Task: estimate the r2SCAN result for SrGa7 (C2/m).
Answer: ratio of absorption cross-section to particle volume for a small sphere suspended in water at wavelengths of 400 to 700 nm 8.4 μm²/μm³ and ratio of absorption cross-section to particle volume for a small sphere suspended in water at wavelengths of 700 to 1350 nm 2.4 μm²/μm³

Task: estimate the r2SCAN result for AuHf4S8 (F-43m).
Answer: bare plasma frequency ω_pl 2.43 eV, square root of the mean-square Fermi velocity 4.30 ×10⁵ m/s and ρ·λ 36.6 ×10⁻¹⁶ Ω m²

Q: What does r2SCAN give for CuCo2FeCr8S16 (R3m)?
A: The formation enthalpy is -0.94 eV/atom.

Q: What does HSE06 give for CrSbS3 (P2_1/m)?
A: The theoretical direct gap E_g^dir is 1.14 eV and the theoretical E_g (with SOC) is 0.88 eV.
Experiment gives CrSbS3 (Pnma) a band gap of 0.9 eV (resistivity against temperature).